{"compound": "Ga4BAs3Sb2", "space_group": "No. 160", "system": "neutral interstitial H atom, supercell size: 40 atoms, reference: pure elements", "method": "MACE-MPA-0 (machine-learned potential)", "formation energy [eV]": 0.06}
{"compound": "MnFe2PdNi2", "space_group": "P4/mmm", "system": "(110) surface, 7.4 Å film", "method": "BEEF-vdW", "net magnetic moment [μB/atom]": 1.87}
{"compound": "gallium antimonide-I", "system": "Ca incorporated on the Ga sublattice, 1 out of 16", "method": "HSE06", "calculated widest gap near the Fermi level [eV]": 0.553, "calculated gap between filled and empty levels [eV]": 0.000, "observed": "undoped GaSb (zincblende, F-43m): band gap 0.81 eV (4 K)"}
{"compound": "cubic zinc(II) selenide", "system": "Ni incorporated on the Zn sublattice, Ni doping level: 12.5%", "method": "HSE06", "net spin moment of the cell [μB]": 2}
{"compound": "Sc3In3AlN7", "space_group": "No. 160", "method": "RS-DDH", "calculated widest gap near the Fermi level [eV]": 2.146, "calculated gap between filled and empty levels [eV]": 2.146}
{"compound": "Zr2TaNbTe8", "space_group": "P-3m1", "system": "Bi substituting for Te (site 1 of 4), 1 in 24", "method": "r²SCAN+SOC", "density of states within about 0.4 eV of the Fermi level [states/eV per atom]": 0.490}
{"compound": "VSnS4", "space_group": "P2/c", "system": "sheet, 2 layers", "method": "rVV10", "cleavage energy [J/m2]": 0.38}
{"compound": "Co2Pd3Ni4", "space_group": "No. 12", "system": "(001) face, 11.0 Å slab", "method": "HSE06", "remark": "doubtful: it includes the strain energy of another functional's geometry", "surface energy [J/m2]": 1.33}
{"compound": "Hg2Be3Se3Te2", "space_group": "No. 8", "method": "M06-2X", "onset of strong absorption (10 per μm) [eV]": 4.398, "reflectance at 589 nm [%]": 17.76, "refractive index at 589 nm": 2.457, "extinction coefficient at 589 nm": 0.000, "refractive index at 193 nm": 2.719, "extinction coefficient at 193 nm": 1.125}
{"compound": "V5Ge", "space_group": "Cmmm", "system": "(100) surface, 4.1 Å film", "method": "BLYP", "density of states within about 0.2 eV of the Fermi level [states/eV per atom]": 1.248}
{"compound": "Fe2PdPtTe8", "space_group": "No. 12", "method": "r2SCAN", "net magnetic moment [μB/atom]": 0.19}
{"compound": "PbCd3SSe3", "space_group": "Pmm2", "system": "neutral Se-on-Pb antisite, 32-atom cell", "method": "HSE06", "calculated widest gap near the Fermi level [eV]": 1.829, "calculated gap between filled and empty levels [eV]": 1.829}